Computed values

Slack's formula on r2SCAN's elastic constants gives wolframite-type NbO4Sc (space group P2/c) a phonon thermal conductivity at T = 300 K (Slack model) of 6.4 W/m-K.
Slack's formula on r2SCAN+rVV10's elastic constants predicts that GeAs2Se4 (space group R-3m) has a phonon thermal conductivity at T = 300 K (Slack model) of 5.6 W/m-K.
Slack's formula on r2SCAN's elastic constants predicts that NaBiTe2 (space group R-3m) has a phonon thermal conductivity at T = 300 K (Slack model) of 3.9 W/m-K. In the lab, NaBiTe2 (alloy, Fm-3m) shows a thermal conductivity of 0.64 W/(m K) (300 K).
Slack's formula on r2SCAN+rVV10's elastic constants gives chalcopyrite CuInTe2 a phonon thermal conductivity at T = 300 K (Slack model) of 2.0 W/m-K. Experiment gives it a thermal conductivity of 4.9 W/(m K) (chalcopyrite, 300 K).
Slack's formula on r2SCAN+rVV10's elastic constants predicts that CrAl15Sb12As4 (space group R3m) has a phonon thermal conductivity at T = 300 K (Slack model) of 1.4 W/m-K.
Slack's formula on r2SCAN's elastic constants gives AlLa3O6 (space group Cmc21) a phonon thermal conductivity at T = 300 K (Slack model) of 2.9 W/m-K.
Slack's formula on r2SCAN+U's elastic constants gives Ba7La16Cu4CoPt4O40 (space group P1) a phonon thermal conductivity at T = 300 K (Slack model) of 1.2 W/m-K.
Slack's formula on r2SCAN+rVV10's elastic constants predicts that In2MgS4 (space group C2/m) has a phonon thermal conductivity at T = 300 K (Slack model) of 8.6 W/m-K.